Calculated properties

D022 NbAl₃, -0.8% biaxial strain in the (110) plane by DFT-r2SCAN (remark: without LO-TO splitting) -> highest Γ-point phonon frequency 380 cm^-1
cubic HfIr₂In in Fm3̄m by DFT-PBEsol (remark: without LO-TO splitting) -> highest Γ-point phonon frequency 172 cm^-1
Y2PtNi in P4/mmm by DFT-r2SCAN -> near-Fermi-level density of states (DOS, window half-width ≈ 0.2 eV) 0.609 states/eV per atom, directionally averaged bare plasma frequency 6.318 eV, free-carrier plasma energy in the ab plane 6.363 eV, bare c-axis plasma frequency ωp,c 6.228 eV, ρ0λ averaged over transport directions 8.987 10⁻¹⁶ Ω m², basal-plane ρλ 8.814 10⁻¹⁶ Ω m²
tetragonal FrNaTe in P4/nmm by DFT-r2SCAN -> a 5.370 angstrom, lattice parameter c 8.721 angstrom, density 4.934 g/cm3, avg. NN distance rNN 3.454 angstrom, mean bond length at the Te site for 4-fold coordination 3.172 angstrom
orthorhombic IrNiGeSi in Pmn2₁ by DFT-PBEsol -> bulk modulus 190 GPa
trigonal YScCu₂Ge₂ in P3m1, on the lattice of YScAu2Ge2 by DFT-r2SCAN -> avg. NN distance rNN 2.697 angstrom, mean distance between the Cu site and its first-shell neighbors 2.667 angstrom
rhombohedral BaGe₂ in R3̄m by optPBE-vdW -> mean atomic volume 30.4 Å^3/atom [observed: BaGe2 (I41/amd): volume = 27.76 Å³/atom (diffraction)]
Nb2Ni in I4/mcm by DFT-r2SCAN -> mean atomic volume 15.6 Å^3/atom
NbMoW10 in P-1 by DFT-r2SCAN -> density 17.50 g/cm3, avg. NN distance rNN 2.738 angstrom, a 5.265 angstrom, b-axis length 6.361 angstrom, lattice parameter c 6.914 angstrom, mean Mo-site bond distance (CN = 8) 2.753 angstrom
K2Ca2SbBi in P4mm by DFT-r2SCAN -> CBM effective mass 0.23 m_0
EuMn2P2 in P-3m1 by PBEsol+U+SOC -> near-Fermi-level density of states (DOS, window half-width ≈ 0.2 eV) 0.643 states/eV per atom, largest local magnetic moment (spin contribution) 6.607 Bohr magnetons, largest magnitude of the atomic orbital moment μL 0.123 Bohr magnetons
LiBC in P-6m2 by DFT-r2SCAN -> mean atomic volume 7.6 Å^3/atom
orthorhombic Cd₂ZrO₄ in Pbam by DFT-r2SCAN -> density 6.907 g/cm3, avg. NN distance rNN 2.146 angstrom, a 5.531 angstrom, b-axis length 10.21 angstrom, lattice parameter c 3.235 angstrom, mean Cd-site bond distance (CN = 6) 2.368 angstrom
tetragonal LaTi₂Ga₂ in I4/mmm, on the lattice of LaSc2Ga2 by HSEsol -> near-Fermi-level density of states (DOS, window half-width ≈ 0.2 eV) 0.709 states/eV per atom, spin polarization P close to the Fermi level 7.07 %, largest local magnetic moment (spin contribution) 1.166 Bohr magnetons
In5AlP4Sb2 in P3m1, +0.75% uniaxial strain along [1-100] by DFT-r2SCAN -> lowest ω_opt(Γ) (< 0 if imaginary) 26.48 cm^-1
tetragonal ordered Ba₀.₅Sr₀.₅In₀.₂₅Ga₀.₇₅Al in I4mm by DFT-r2SCAN -> lowest ω_opt(Γ) (< 0 if imaginary) 66.10 cm^-1
tetragonal La₂ScAu in P4mm by DFT-PBEsol -> bulk modulus 38 GPa
Ag2InGaTe4 in I-4, at 8 GPa by PET-OMat-S (machine-learned potential) -> mean atomic volume 28.8 Å^3/atom
InAl2N3 in P-3m1, at 6 GPa by RS-DDH -> calculated smallest direct gap 4.457 eV
rhombohedral TiZr₅C₃ in R3, on the lattice of TiTa5C3 by DFT-PBEsol -> ρab (phonon-limited, 300 K) 47.15 uOhm cm, c-axis electron-phonon resistivity at 300 K 44.86 uOhm cm, electron-phonon coupling constant λ 0.399, average distance an electron travels between collisions at 300 K 3.325 nm
tetragonal GaAl₂N₃ in P4/nmm, at 20 GPa by DD-r²SCANH -> calculated band gap 4.97 eV [observed: GaAl2N3 (alloy, P63mc): band gap = 4.87 eV (film, optical transmittance and reflectance)]
triclinic RbCdYBr₃Cl₃ in P1 by optB88-vdW (remark: doubtful: it relaxed to a cell whose proportions differ from the given one's by over 8%) -> mean atomic volume 33.8 Å^3/atom
trigonal Pb₅SnS₅Te in P3m1 by HISS (remark: doubtful) -> calculated smallest direct gap 1.254 eV
rhombohedral PbSn₄Te₅ in R3̄m by vdW-DF2 -> calculated band gap 0.54 eV